Calculated properties

Q: What does DD-RSH-CAM give for Ba2P2O7 (C2/m)?
A: The calculated minimum direct energy gap is 9.258 eV.

Task: estimate the PBEsol result for AlBN₂ (No. 160) (at 3 GPa).
Answer: calculated minimum direct energy gap 3.642 eV

Q: What does HISS give for α-cristobalite GeO2 (P41212) (+1.5% uniaxial strain along [100])?
A: The calculated minimum direct energy gap is 6.811 eV, the ΔE vs. the undeformed cell is 0.498 meV per atom and the uniaxial stress (+ tensile, − compressive) is 0.753 GPa.
In experiments on unstrained GeO2 (rutile, P42/mnm), the band gap is 4.6 eV.

Task: estimate the TPSS result for CsMg₄As₃ (No. 123).
Answer: calculated minimum direct energy gap 1.353 eV

Q: What does PBEsol give for ordered Cd₀.₅Hg₀.₅S (No. 115)?
A: The calculated minimum direct energy gap is 0.164 eV.

Q: What does HSE06 give for galena (lead sulphide) (No. 225) (+1.5% shear strain between [110] and [001])?
A: The calculated minimum direct energy gap is 0.781 eV.
When unstrained PbS (rocksalt, Fm-3m) is measured, the smallest direct gap is 0.41 eV (300 K).

Task: estimate the DSH result for lutetium oxide bromide (LuOBr) (No. 129).
Answer: calculated minimum direct energy gap 6.621 eV

Q: What does r²SCAN+SOC give for Sr₂Lu₂Cu₂Se₃S₃ (No. 8) (+3% uniaxial strain along [010], other dimensions held)?
A: The calculated minimum direct energy gap is 1.665 eV.

Task: estimate the HISS result for Mg2Sn2P3As (C2) (+0.75% biaxial strain in the (001) plane).
Answer: calculated minimum direct energy gap 2.348 eV, ΔE vs. the undeformed cell 0.959 meV per atom and ⟨σ_∥⟩ (tension positive) 0.809 GPa

Q: What does HSE06 give for MgCd₄SSe₄ (No. 160) (on the lattice of MgZn4SSe4)?
A: The calculated minimum direct energy gap is 2.181 eV.

Q: What does HSE06 give for Cu₂CdHfSe₂Te₂ (No. 42) (+1% biaxial strain in the (001) plane)?
A: The calculated minimum direct energy gap is 1.705 eV.

Task: estimate the PBE0 result for Sc₂In₂AlN₅ (No. 166) (at 4.5 GPa).
Answer: calculated minimum direct energy gap 3.839 eV

Task: estimate the LDA+SOC result for BaCdPH (No. 186) (on the lattice of BaCaPH).
Answer: calculated minimum direct energy gap 0.341 eV

Task: estimate the WC result for NaLuO₂ (No. 194) (at 2 GPa).
Answer: calculated minimum direct energy gap 3.528 eV

Task: estimate the TASK result for lutetium orthoniobate (LuNbO₄) (No. 63).
Answer: calculated minimum direct energy gap 5.389 eV

Task: estimate the AM05 result for Be5Pt (F-43m) (-3.6% biaxial strain in the (001) plane) (remark: doubtful: the gap is so narrow that the bands may be crossed or inverted).
Answer: calculated minimum direct energy gap 0.688 eV

Q: What does HSE06 give for AgBS₂ (No. 122) (-2% biaxial strain in the (001) plane)?
A: The calculated minimum direct energy gap is 3.178 eV.

Task: estimate the HSE06 result for In2GaAlP4 (I-4).
Answer: calculated minimum direct energy gap 2.309 eV

Task: estimate the r²SCAN result for B₄P₂AsSb (No. 115).
Answer: calculated minimum direct energy gap 0.957 eV

Q: What does HSE06 give for calcium zirconium trioxide (CaZrO₃) (No. 148)?
A: The calculated minimum direct energy gap is 6.603 eV, the modulus of rigidity (Hill average) is 64.02 GPa, the Young's modulus E in the Hill approximation is 166.2 GPa, the C11 is 268.7 GPa, the C12 is 129.7 GPa and the C13 is 75.14 GPa.
In experiments on CaZrO3 (Pnma), the Young's modulus is 180 GPa (ceramic).

Q: What does HSE06 give for MgAl₂Se₄ (No. 82)?
A: The calculated minimum direct energy gap is 3.712 eV, the modulus of rigidity (Hill average) is 20.56 GPa, the Young's modulus E in the Hill approximation is 51.92 GPa, the C11 is 53.78 GPa, the C12 is 22.95 GPa and the C13 is 30.60 GPa.

Q: What does PBE0 give for α-dilithium oxide (+2.4% uniaxial strain along [110], other dimensions held)?
A: The calculated minimum direct energy gap is 7.656 eV.

Q: What does HSE06 give for Mg5S3Te2 (I-4m2)?
A: The calculated minimum direct energy gap is 2.927 eV.

Q: What does HSE06 give for KLiCdS2 (I-4m2) (on the lattice of KLiZnS2)?
A: The calculated minimum direct energy gap is 3.357 eV.

Task: estimate the HSE06 result for Al₄SiGe₃O₁₄ (No. 166).
Answer: calculated minimum direct energy gap 4.491 eV

Q: What does PBE0 give for Li₂SrCaSb₂ (No. 164)?
A: The calculated minimum direct energy gap is 2.340 eV.

Task: estimate the optB86b-vdW result for NaAgC₂ (No. 123).
Answer: calculated minimum direct energy gap 1.662 eV

Q: What does r²SCAN0 give for HgTl2PbCl4 (C2/m) (-2% biaxial strain in the (100) plane)?
A: The calculated minimum direct energy gap is 4.043 eV.

Q: What does LDA give for GeSH₂ (No. 8)?
A: The calculated minimum direct energy gap is 2.423 eV.

Q: What does PBEsol give for MgZnO2 (Pmmn) (+3% biaxial strain in the (100) plane, other dimensions held)?
A: The calculated minimum direct energy gap is 2.335 eV.
Experiment gives MgZnO2 (alloy, P63mc) a band gap of 4.5 eV (film).

Q: What does r²SCAN give for Mg₃NAs (No. 221) (on the lattice of Mg3NSb)?
A: The calculated minimum direct energy gap is 1.504 eV.

Task: estimate the DSH result for Na₆Al₂As₃P (No. 8).
Answer: calculated minimum direct energy gap 2.284 eV